Calculated properties

## monoclinic vanadium dioxide (VO$_{2}$) [P2$_{1}$/c]
DFT-r2SCAN results
unit-cell edge length a: 4.739 Å
unit-cell parameter b: 4.791 Å
lattice parameter c: 4.941 Å
calculated density: 5.007 g/cm3
average distance from each atom to its closest neighbor: 1.913 Å
conventional-cell β: 101.2 °
observed: a = 5.352, b = 4.521, c = 5.38 Å (monoclinic M1, 300 K, synchrotron powder XRD, on the paper's own axes), density = 4.65 g/cm³ (monoclinic, X-ray density)

## monoclinic BeAs$_{2}$ [P2$_{1}$/c], at 5 GPa
DFT-HSE06 results
unit-cell edge length a: 8.458 Å
unit-cell parameter b: 7.118 Å
lattice parameter c: 7.357 Å
calculated density: 4.881 g/cm3
average distance from each atom to its closest neighbor: 2.184 Å
mean As-site bond distance (CN = 4): 2.296 Å

## orthorhombic CuAlF$_{5}$ [Immm]
DFT-r2SCAN results
unit-cell edge length a: 3.544 Å
unit-cell parameter b: 6.138 Å
lattice parameter c: 7.292 Å
calculated density: 3.884 g/cm3
average distance from each atom to its closest neighbor: 1.800 Å

## triclinic C$_{4}$H$_{8}$N$_{2}$O$_{2}$Se [P-1], at 3 GPa
HSE06+D3 results
unit-cell edge length a: 5.706 Å
unit-cell parameter b: 6.512 Å
lattice parameter c: 8.339 Å
calculated density: 2.244 g/cm3
average distance from each atom to its closest neighbor: 1.165 Å
shortest C nearest-neighbour distance: 1.070 Å

## rhombohedral Sn$_{4}$Ge$_{5}$Si$_{5}$ [R3m], -2% biaxial strain in the (0001) plane
DFT-r2SCAN results
unit-cell edge length a: 4.059 Å
lattice parameter c: 71.62 Å
calculated density: 4.769 g/cm3
average distance from each atom to its closest neighbor: 2.474 Å
shortest Ge nearest-neighbour distance: 2.394 Å
distance from Ge to its farthest first-shell neighbor: 2.642 Å

## orthorhombic IrCuAl$_{2}$ [Cmme], at 3 GPa
DFT-r2SCAN results
unit-cell edge length a: 5.048 Å
unit-cell parameter b: 8.015 Å
lattice parameter c: 5.176 Å
calculated density: 9.824 g/cm3
average distance from each atom to its closest neighbor: 2.531 Å
shortest Ir nearest-neighbour distance: 2.545 Å
observed: IrCuAl2 (Cmme): a = 5.065 Å (X-ray powder diffraction, on the paper's own axes)

## NaF5 [I41/amd], at 20 GPa
DFT-r2SCAN results
unit-cell edge length a: 5.218 Å
lattice parameter c: 8.618 Å
calculated density: 3.340 g/cm3
average distance from each atom to its closest neighbor: 1.720 Å
shortest Na nearest-neighbour distance: 2.120 Å
distance from Na to its farthest first-shell neighbor: 2.120 Å

## monoclinic V$_{2}$OF$_{5}$ [C2], -1.2% biaxial strain in the (001) plane
DFT-r2SCAN results
unit-cell edge length a: 8.605 Å
unit-cell parameter b: 5.089 Å
lattice parameter c: 5.320 Å
calculated density: 3.630 g/cm3
average distance from each atom to its closest neighbor: 1.866 Å

## orthorhombic InAlS$_{2}$Se [Cmc2$_{1}$], +3% biaxial strain in the (010) plane
HSE06+D3 results
unit-cell edge length a: 3.954 Å
unit-cell parameter b: 19.39 Å
lattice parameter c: 6.370 Å
calculated density: 3.875 g/cm3
average distance from each atom to its closest neighbor: 2.355 Å
shortest Al nearest-neighbour distance: 2.240 Å

## rhombohedral Pb$_{4}$Sn$_{4}$SeTe$_{7}$ [R3m], at 1.5 GPa
DFT-r2SCAN results
unit-cell edge length a: 4.485 Å
lattice parameter c: 87.90 Å
calculated density: 7.404 g/cm3
average distance from each atom to its closest neighbor: 3.146 Å
shortest Sn nearest-neighbour distance: 3.143 Å
distance from Sn to its farthest first-shell neighbor: 3.169 Å

## rutile-type tantalum dioxide
DFT-r2SCAN results
unit-cell edge length a: 4.961 Å
lattice parameter c: 2.856 Å
calculated density: 10.06 g/cm3
average distance from each atom to its closest neighbor: 2.004 Å
observed: a = 4.709, c = 3.065 Å (tetragonal), density = 9950 kg/m³

## wurtzite germanium carbide [P6$_{3}$mc], -2.25% biaxial strain in the (0001) plane
DFT-PBEsol results
unit-cell edge length a: 3.145 Å
lattice parameter c: 5.321 Å
calculated density: 6.167 g/cm3
average distance from each atom to its closest neighbor: 1.941 Å
shortest C nearest-neighbour distance: 1.941 Å
distance from C to its farthest first-shell neighbor: 1.976 Å

## orthorhombic Ti$_{2}$Ta$_{3}$V$_{3}$ [Immm]
DFT-r2SCAN results
unit-cell edge length a: 3.174 Å
unit-cell parameter b: 4.449 Å
lattice parameter c: 18.22 Å
calculated density: 10.21 g/cm3
average distance from each atom to its closest neighbor: 2.702 Å
shortest V nearest-neighbour distance: 2.682 Å

## rhombohedral Y$_{8}$Te$_{3}$ [R-3m]
DFT-r2SCAN results
unit-cell edge length a: 3.965 Å
lattice parameter c: 78.66 Å
calculated density: 5.089 g/cm3
average distance from each atom to its closest neighbor: 3.256 Å
shortest Y nearest-neighbour distance: 3.032 Å
distance from Y to its farthest first-shell neighbor: 3.965 Å

## rhombohedral ordered SnS$_{0.2}$Te$_{0.8}$ [R-3m], at 8 GPa
DFT-r2SCAN results
unit-cell edge length a: 4.252 Å
lattice parameter c: 51.44 Å
calculated density: 7.027 g/cm3
average distance from each atom to its closest neighbor: 2.975 Å
shortest S nearest-neighbour distance: 2.824 Å
distance from S to its farthest first-shell neighbor: 2.824 Å

## orthorhombic tellurium dioxide (TeO$_{2}$) [Ima2]
DFT-HSE06 results
unit-cell edge length a: 6.874 Å
unit-cell parameter b: 13.16 Å
lattice parameter c: 4.547 Å
calculated density: 5.153 g/cm3
average distance from each atom to its closest neighbor: 1.868 Å
observed: TeO2 (phase not stated): density = 5.91 g/cm³ (one of two forms listed, form not named)